According to a Pourbaix diagram (r²SCAN, with tabulated energies of ions and oxides), CdGaON (Pca21) (pH: 7) has a Pourbaix decomposition energy at pH 7 and 1.23 V of 1.34 eV atom⁻¹, a dissolved plus gaseous atom fraction on an O- and H-free basis (pH = 7, E = 1.23 V) of 67 % and a volume of oxygen-bearing solid decomposition products relative to the original volume at 1.23 V and pH 7 of 0.5.

At the DFT (r2SCAN) level, indium sulfide (In2S5) (P21/c) shows an E_f of -0.40 eV atom⁻¹.

According to G0W0 with spin-orbit coupling, Sn2Zn2SbP3 (C2) has a calculated band gap of 0.97 eV.

At the DFT (r2SCAN) level, praseodymium nickel germanide (PrNiGe) (I41md) shows a root-mean-square Fermi speed ⟨v_F²⟩^(1/2) of 3.02 10⁵ m/s, a plasma frequency along the a axis of 3.18 eV, a plasma frequency along the b axis of 3.18 eV and a c-axis plasma frequency of 2.90 eV.

At the DFT (r2SCAN) level, praseodymium rhodium phosphide (PrRh2P2) (P4/nmm) shows a bulk modulus B of 167 GPa.

According to DFT (r2SCAN), Zr6PtSn (Pm-3) has a bulk modulus B of 118 GPa.

According to DFT (r2SCAN), tetragonal BaO2 (I4/mmm) has a depth of the in-gap state of the self-trapped hole of 2.15 eV and a self-trapping energy for holes of 0.95 eV.

According to DFT (r2SCAN), Sn8Cd4Be3PdP16 (I-4) has a calculated density of 4.60 g/cm3, an E_compound − E_competing phases of 75 meV atom⁻¹, a cohesive energy of 3.30 eV atom⁻¹ and a DOS at the Fermi level of 0.23 per eV per atom.

At the DFT (r2SCAN) level, Li in an interstitial position (Li_{i}) in Ni6SiB2 (Immm) shows a Li binding energy (one added atom) of -2.04 eV, a voltage for inserting one lithium atom of -2.04 V, a relaxation volume of one Li interstitial of 10.0 Å³ and a Li-induced change in net cell magnetic moment (one atom added) of 0.00 μ_B.

According to DFT (r2SCAN), the Li-Ag-Cd compound Li4Ag7Cd (P-1) has a mean atomic volume of 16.8 Å3/atom.

According to a fit to the RPA's screening (on r²SCAN's bands), stannite InZn2CuSe4 has an inverse screening length μ of 1.22 Å⁻¹.

At the r²SCAN+rVV10 level, the (401) facet of tantalum platinum selenide (Ta2PtSe7) (C2/m) shows a γ_surf of 0.24 J/m2.

According to the study of doping limits (r²SCAN+rVV10, against HSE06's band edges), Pb2GeTeSe2 (P3m1) has an n-type doping limit (E_CBM − E_F) of 0.38 eV and a p-type Fermi-level pinning energy above the valence-band maximum of -0.04 eV.

At the hybrid DFT (HSE06) level, BaGa2O4 (P6322) shows a calculated band gap of 4.82 eV.

According to RPBE, the (201) facet of niobium rhenium boride (Nb2ReB2) (P4/mbm) has a RPBE adsorption energy of H of -0.878 eV.

At the DFT (r2SCAN) level, lithium titanium nitride (Li2TiN2) (P-3m1) shows an E_f of -1.23 eV atom⁻¹.

At the PBE0 level, wolframite NbInO4 shows a mean atomic volume of 12.0 Å3/atom. Experimentally, it has a volume of 11.96 Å³/atom (diffraction).

At the DFT (r2SCAN) level, the (011) surface of Ba2Zn3Si (Fmmm) shows a γ_surf of 0.68 J/m2.

According to HSE06 without dispersion (on r²SCAN+rVV10's structures), Ga2CrTe4 (P-3m1) (scheme: MBD-FI, parts: layers) has a HSE06 interlayer binding energy without van der Waals correction of -0.9 meV/Å^2.

At the r²SCAN+rVV10 level, the (112) surface of GaAlSb2 (P-4m2) shows a γ_surf of 0.73 J/m2.

According to hybrid DFT (HSE06), indium chromium oxide (In3CrO6) (R-3) has a calculated band gap of 2.99 eV.

At the hybrid DFT (HSE06) level, Cs3TlTe2O6 (P-3) shows a calculated smallest direct band-gap energy E_g,dir of 3.69 eV, a calculated band gap including spin-orbit coupling of 3.39 eV, a calculated density of 5.05 g/cm3 and an E_compound − E_competing phases of 14 meV atom⁻¹.

According to HSE06+D3, lead bismuth selenide (Pb3Bi2Se6) (R-3m) has a mean atomic volume of 27.6 Å3/atom.

At the DFT (r2SCAN) level, the Mg-Ag-Al compound MgAg3Al (P21/c) shows an E_f of -0.11 eV atom⁻¹.